Calculated properties

- Sn2Te3 (tin telluride) [Pnma, orthorhombic], (102) slab: r²SCAN surface formation energy 0.13 J m-2
- Sc4TeS2(01-15) slab [R-3m, rhombohedral]: r2SCAN+rVV10 surface formation energy 0.83 J m-2
- Cd4BeSe5 (cadmium beryllium selenide) [I-4, tetragonal]: AMSET without the carriers' screening of phonons (r2SCAN's bands fitted to HSE06's, with spin-orbit coupling) AMSET hole drift mobility at T = 600 K 11 cm² V⁻¹ s⁻¹, maximum p-type power factor at 600 K from AMSET 8.7 μW/(cm K²), S (AMSET, p = 10¹⁹ cm⁻³, T = 600 K) 417 μV/K, maximum p-type thermoelectric figure of merit at 600 K (assumed κL) 0.39, μh (AMSET, 600 K, second-best axis) 11 cm² V⁻¹ s⁻¹, 1/τ_POP (holes, pure crystal, 600 K) 182.4 per ps
- Sr3Al2O6 (strontium aluminum oxide) [I4/mmm, tetragonal]: r²SCAN average volume per atom 12.9 Å³/atom
- MgP2 (magnesium phosphide) [Pna2_1, orthorhombic], (301) slab: r²SCAN (remark: may be polar) surface formation energy 0.74 J m-2
- zinc-blende MgSe [F-43m]: evGW0 theoretical electronic band gap 4.78 eV; vs measured: band gap 4.05 eV (zinc blende, 300 K)
- Bi2SiO5 [Cmc2_1, orthorhombic]: PBE0 net magnetization 0.00 μB per atom
- alpha-FeBiO3: r2SCANh highest magnetic moment on any atom 3.88 μ_B, saturation magnetisation μ_0M_s 0.00 T, energy of the lowest non-ferromagnetic order relative to the ferromagnetic state -219 meV per magnetic atom; vs measured: ordered moment 3.8 μB (for Fe, approximate); FeBiO3 (R3c): saturation magnetisation 0.01488 T (film, 298 K, weak ferromagnetism, maximum field 2387 kA/m)
- ZnSmPO(10-14) slab [R-3m, rhombohedral]: r²SCAN surface formation energy 0.70 J m-2
- RbScO2 (rubidium scandium oxide) [P6_3/mmc, hexagonal]: r²SCAN incompressibility 106 GPa
- Bi2S3 [Pnma], (100) surface: r2SCAN+rVV10 ionisation energy 5.79 eV
- Cs2AgCd intermetallic [R3m, rhombohedral]: vdW-DF3-opt2 density 3.95 g/cm^3, energy relative to the most stable decomposition products 5 meV atom⁻¹, electronic DOS g(EF) 0.68 per eV per atom
- GaS2 (gallium sulfide) [P-1, triclinic]: r2SCAN, of the electrons alone, at long wavelengths optical anisotropy Δn 0.371, index of refraction (n) 2.301
- MnCr2S4 (manganese chromium sulfide) [C2/m, monoclinic]: r2SCAN, quasi-harmonic to first order αV/3 at 300 K (r2SCAN) 10.7 10⁻⁶/K, average linear thermal expansion coefficient from 300 to 1000 K calculated with r2SCAN 11.6 10⁻⁶/K, r2SCAN Grüneisen parameter γ at 300 K 1.05, constant-volume thermal pressure coefficient at 300 K from the r2SCAN functional 2.21 MPa/K
- Zn4BeS5 (zinc beryllium sulfide) [I-4, tetragonal]: r2SCAN+rVV10 density 3.93 g/cm^3, energy relative to the most stable decomposition products 8 meV atom⁻¹, E_coh per atom 3.62 eV/atom
- EuGaSn intermetallic [P6_3/mmc, hexagonal]: r²SCAN average volume per atom 26.8 Å³/atom; vs measured: volume 26.69 Å³/atom (292 K, diffraction)
- sulvanite Cu3NbTe4 [P-43m], temperature: 600, bands: hse06, carriers: holes, doping: 19: strained cells' levels (r2SCAN, without spin-orbit coupling) deformation potential constant for holes 1.0 eV
- double perovskite SmBa2SbO6(210) slab: r²SCAN surface formation energy 1.32 J m-2
- Fe2O5P [C2/c, monoclinic]: r2SCAN+U density 4.11 g/cm^3, energy relative to the most stable decomposition products 2 meV atom⁻¹; vs measured: Fe2O5P (Pnma): density 4.18 g/cm³ (single crystal, direct density measurement)
- Ca2GeS4 [Pnma, orthorhombic]: HSE theoretical lowest direct bandgap 3.73 eV
- orthorhombic TiGd2O5: HSE mean free path above which phonons carry half of the heat at 300 K (Boltzmann transport, HSE06) 67.2 nm, 4ph share of the total scattering rate of heat-carrying phonons at 300 K (HSE06 phonon BTE) 3.6 %
- melilite-type V2ZnNa2O7: HSE theoretical lowest direct bandgap 5.07 eV, density 3.06 g/cm^3, energy relative to the most stable decomposition products 6 meV atom⁻¹
- defect chalcopyrite ZnGa2Se4 [I-4]: r²SCAN optical dielectric constant calculated with r2SCAN 6.74
- Pb3Sn intermetallic [P-4m2, tetragonal]: r2SCAN+rVV10 formation enthalpy 0.21 eV/atom
- NbMn3Ni12 intermetallic [P4/mmm, tetragonal]: r²SCAN (remark: the magnetic order is undecided) net magnetization 0.00 μB per atom
- Sr2Au3As [Fmmm]: r2SCAN+rVV10 principal plasma energy ratio ħω_p,mid/ħω_p,max 0.97, solar-weighted absorptance of a planar surface 51 %, luminous transmittance in daylight (10 nm film) 37 %, localised surface plasmon Q factor (−ε1/ε2) for 1550 nm light 0.00, optical reflectivity at a wavelength of 1550 nm 48 %, polarization contrast in reflectance at 1550 nm 31 points
- Zr4InN [P2/m]: r²SCAN r2SCAN electron-phonon resistivity at 300 K in the lowest-resistivity direction, including any SOC correction 59.14 micro-ohm cm
- Y3ScO6 (yttrium scandium oxide) [R-3, rhombohedral]: r²SCAN incompressibility 156 GPa
- CuGaAl4Se8 (copper gallium aluminum selenide) [P-4, tetragonal]: r²SCAN formation enthalpy -0.87 eV/atom
- DyFe4Be intermetallic [P6/mmm, hexagonal]: r²SCAN average volume per atom 13.9 Å³/atom
- HfZr3O8 (hafnium zirconium oxide) [P1, triclinic], (11-1) slab: r2SCAN+rVV10 surface formation energy 1.59 J m-2
- Tl2Cu2SnTe4 (thallium copper tin telluride) [Ibam, orthorhombic], (110) slab: r2SCAN+rVV10 work function φ 4.68 eV